First-principles data

Experiment gives unstrained SnO2 (P42/mnm) a volume of 11.92 Å³/atom (diffraction). Within vdW-DF-C09, rutile tin dioxide in P42/mnm (+0.75% biaxial strain in the (100) plane) is found to have a cell volume per atom of 12.7 Å3/atom.
In experiments on unstrained Ni2V (Immm), the volume is 11.57 Å³/atom (diffraction). Pt2Mo-type Ni2V in Immm (-2.4% biaxial strain in the (001) plane) was studied in r2SCAN, where its cell volume per atom equals 10.8 Å3/atom.
Within r2SCAN, Cu2MgCa3 in P4/mmm (+0.5% biaxial strain in the (100) plane) is found to have a lowest optical-branch frequency at the BZ center (negative for an imaginary mode) of 69.40 cm^-1.
Ag3In3TeSe5 in Cm was studied in PET-OMAD-S (machine-learned potential), where its transverse acoustic velocity v_T in polycrystalline form equals 1.835 km s⁻¹ and its Debye temperature derived from elastic moduli equals 217.1 K.
Li3H3N2 in Pm was studied in HSE06, where its computed minimum direct band gap equals 3.486 eV.
Sn2Sr3BaS8 in C2 was studied in PBEsol, where its cell volume per atom equals 27.4 Å3/atom.
Within PBEsol, Ag2HgGeS2Se2 in Fmm2 is found to have a polycrystalline shear modulus in the Voigt-Reuss-Hill approximation of 15.79 GPa, an E_VRH of 43.55 GPa, a VRH Poisson's ratio of 0.379, a polycrystalline longitudinal sound velocity of 3.635 km s⁻¹, a transverse acoustic velocity v_T in polycrystalline form of 1.605 km s⁻¹ and a Debye temperature derived from elastic moduli of 186.8 K.
Within r2SCAN, AuPd in Pmmn is found to have an incompressibility of 169 GPa.
Within LDA, In3Ge2Bi2 in C2/m is found to have a ΔH_f of 0.11 eV/atom.
Within r2SCAN, ordered PbSe0.2Te0.8 in C2/m (+3% biaxial strain in the (010) plane, other dimensions held) is found to have a computed minimum direct band gap of 1.079 eV.
Within AM05, FeW3 in Fm-3m (remark: not the ground state) is found to have a ΔH_f of 0.17 eV/atom.
Within MACE-MPA-0 (machine-learned potential), NbZrP2 in R3m is found to have a cell volume per atom of 17.0 Å3/atom.
ordered PbS0.8Te0.2 in R-3m (+2% biaxial strain in the (11-20) plane) was studied in WC, where its computed bandgap energy equals 0.36 eV.
Within LDA, C15 Co2Ta in Fd-3m is found to have a total magnetic moment per atom of 0.00 Bohr magnetons per atom.
Within PET-OMat-S (machine-learned potential), SnNi5 in C2/m is found to have a cell volume per atom of 12.2 Å3/atom.
indium(I) sulfide (In2S) in Cmcm (-4.5% biaxial strain in the (001) plane) was studied in r2SCAN (remark: without LO-TO splitting), where its highest-frequency Γ mode without LO–TO splitting equals 220 cm^-1.
Within PBEsol, NiNb2 in C2/m is found to have a DOS near E_F (about ±0.4 eV) of 0.845 states/eV per atom.
Within HSE06, AuRbKBr3Cl in Pm is found to have a cell volume per atom of 36.0 Å3/atom.
C16 Zr2Ni in I4/mcm was studied in HSE06, where its DOS near E_F (about ±0.2 eV) equals 0.631 states/eV per atom.
GaInYSc in P4mm (on the lattice of LaYInGa) was studied in HSE06, where its computed bandgap energy equals 0.00 eV.
orthorhombic cesium lead bromide (-1.2% uniaxial strain along [100]) was studied in PBEsol, where its total energy per atom referenced to zero strain equals 0.205 meV atom⁻¹ and its uniaxial stress (tension positive) equals -0.153 GPa.
Within SevenNet-0 (machine-learned potential), MgBa2S2Cl2 in I4/mmm is found to have a polycrystalline shear modulus in the Voigt-Reuss-Hill approximation of 10.17 GPa, an E_VRH of 27.84 GPa, a C11 of 62.21 GPa, a C12 of 26.13 GPa, a C13 of 20.63 GPa and a C33 of 60.28 GPa.
LaPt5P in P4/mmm was studied in HSE06, where its computed bandgap energy equals 0.00 eV.
AgMoFr2Cl6 in Fm-3m was studied in optPBE-vdW, where its polycrystalline shear modulus in the Voigt-Reuss-Hill approximation equals 10.90 GPa, its E_VRH equals 29.04 GPa, its C11 equals 40.99 GPa, its C12 equals 22.86 GPa, its C44 equals 12.33 GPa and its maximum atom-resolved spin moment equals 2.449 μB.
ZnRuMg in Imma was studied in rSCAN, where its DOS near E_F (about ±0.2 eV) equals 0.451 states/eV per atom.
Al2CuNi in R3m was studied in LDA, where its cell volume per atom equals 12.7 Å3/atom.
BeMgGe2P4 in I-4 was studied in PBEsol (remark: doubtful), where its total (electronic + ionic) dielectric constant equals 12.5.
Within SevenNet-0 (machine-learned potential), GaIn3SbAs3 in Amm2 (+2.4% biaxial strain in the (100) plane) is found to have a lowest optical-branch frequency at the BZ center (negative for an imaginary mode) of 45.58 cm^-1.
Cd5S2SeTe2 in R3m was studied in PET-OMat-S (machine-learned potential) (remark: without LO-TO splitting), where its highest-frequency Γ mode without LO–TO splitting equals 270 cm^-1.
PtHf in P21/m was studied in PBEsol (remark: doubtful: it relaxed to a cell whose proportions differ from the given one's by over 8%), where its DOS near E_F (about ±0.2 eV) equals 0.466 states/eV per atom, its mean Fermi velocity ⟨v_F⟩ equals 4.074 10⁵ m/s, its orientationally averaged unscreened plasma frequency equals 4.007 eV and its direction-averaged resistivity scaling figure of merit (ρ_0λ) equals 16.89 10⁻¹⁶ Ω m².
CuCaO2 in Cmmm was studied in PET-OMat-S (machine-learned potential), where its cell volume per atom equals 12.0 Å3/atom.
MgLaCuP2 in P3m1 was studied in PBEsol+D3(BJ) (remark: without LO-TO splitting), where its highest-frequency Γ mode without LO–TO splitting equals 403 cm^-1.